First-principles data

nickel monoxide (No. 131), uniaxial [100] strain of +2% | GGA-PBEsol | lattice constant c 4.928 Å | density 6.394 g/cm³ | mean distance to the nearest neighbour 1.864 Å | shortest distance from Ni to its first shell of neighbours 1.860 Å | longest distance from Ni to its first shell of neighbours 1.874 Å | mean transverse strain -0.462 %; vs experimental value: unstrained NiO (bunsenite, Fm-3m): density 6.67 g/cm³
wolframite-type nickel tungsten oxide, spins antiparallel between neighbouring (100) planes | HSE06 | largest spin moment on one atom 1.719 μB; vs experimental value: NiWO4 (P2/c): ordered moment 2.25 μB (single crystal, for Ni, single-crystal neutron diffraction)
NbMo3S4Se4 (No. 156), +3% equibiaxial strain in (0001) | PBE+D3(BJ) | density of states within about 0.4 eV of the Fermi level 0.229 states/eV per atom | energy relative to the unstrained cell 22.80 meV/atom | mean in-plane stress, positive in tension 6.433 GPa
SnSi3C2Ge2 (P3m1) | LDA (remark: doubtful: it includes the strain energy of another functional's geometry) | formation energy 0.14 eV per atom
TaNbTe8 (No. 89) | GGA-PBEsol | shear modulus (Hill average) 23.11 GPa | Young's modulus (Hill average) 57.88 GPa | elastic constant C11 83.07 GPa | elastic constant C12 19.06 GPa | elastic constant C13 11.98 GPa | elastic constant C33 98.40 GPa
HfTiN2 (No. 12) | PET-MAD-S 1.6 (machine-learned potential) | formation energy -1.95 eV per atom
Ge2STe (No. 8), uniaxial [100] strain of +1.2% | rev-vdW-DF2 | volume 25.2 Å³ per atom
In3GaPSb2As (Pmm2), -1% uniaxial strain along [001] | GGA-PBEsol | lattice constant a 4.347 Å | lattice constant b 8.756 Å | lattice constant c 6.097 Å | density 5.464 g/cm³ | mean distance to the nearest neighbour 2.576 Å | shortest distance from Ga to its first shell of neighbours 2.538 Å
ferroelectric sodium nitrite, uniaxial [010] strain of -0.8% | GGA-PBE | volume 14.0 Å³ per atom; vs experimental value: unstrained NaNO2 (Imm2): volume 13.92 Å³/atom (diffraction)
cubic perovskite lead zirconium oxide | MS2 | electron effective mass 0.26 electron masses
BST 50/50 (No. 8), shear strain of +1.5% between the [100] and [010] directions | rigid-ion Morse (force field) (remark: doubtful) | energy relative to the unstrained cell 0.477 meV/atom | shear stress 0.805 GPa
ThGa2 (No. 141), -0.8% equibiaxial strain in (001) | MACE-MPA-0 (machine-learned potential) | volume 22.1 Å³ per atom; vs experimental value: unstrained ThGa2 (I41/amd): volume 21.95 Å³/atom (diffraction)
CrMnP2 (No. 164) | AM05 | density of states within about 0.2 eV of the Fermi level 0.635 states/eV per atom | mean Fermi velocity 2.773 10⁵ m/s | spin polarisation near the Fermi level -5.13 % | largest spin moment on one atom 1.525 μB
AuSn2Sb2 (P-3m1), at 2 GPa | GGA-PBE | volume 25.0 Å³ per atom
PdNi6Cu2Sn3 (No. 164), at a pressure of 6 GPa | r²SCAN | volume 12.8 Å³ per atom
orthorhombic lanthanum indium oxide, uniaxial [010] strain of +0.75% | MACE-MPA-0 (machine-learned potential) | energy relative to the unstrained cell 0.316 meV/atom | uniaxial stress, positive in tension 0.928 GPa
MnFeNi6 (No. 225) | MACE-MPA-0 (machine-learned potential) (remark: without LO-TO splitting) | highest zone-center phonon 292 cm⁻¹
Cd2Sn2S3Te (Pmmm) | GGA-PBE | formation energy -0.37 eV per atom
magnesium tin nitride (No. 156), -1% equibiaxial strain in (0001) | HSE03 | calculated smallest direct gap 0.510 eV; vs experimental value: unstrained MgSnN2 (alloy, Fm-3m): band gap 2.3 eV
tungsten(VI) sulfide (No. 221), at a pressure of 3 GPa | MACE-MPA-0 (machine-learned potential) (remark: doubtful: it includes the strain energy of another functional's geometry) | enthalpy relative to the P4/nmm structure 73.04 meV/atom
phosphorus(III) chloride (No. 148), at a pressure of 1 GPa | rev-vdW-DF2 | volume 26.1 Å³ per atom
CuInOS (No. 25) | MACE-MPA-0 (machine-learned potential) | formation energy -0.72 eV per atom
chalcopyrite AISe, at a pressure of 1.5 GPa | PBE+D4 | volume 27.2 Å³ per atom; vs experimental value: AgInSe2 (I-42d) at ambient pressure: volume 27.27 Å³/atom (diffraction)
PtNiSn2 (No. 164) | GGA-PBE | formation energy -0.43 eV per atom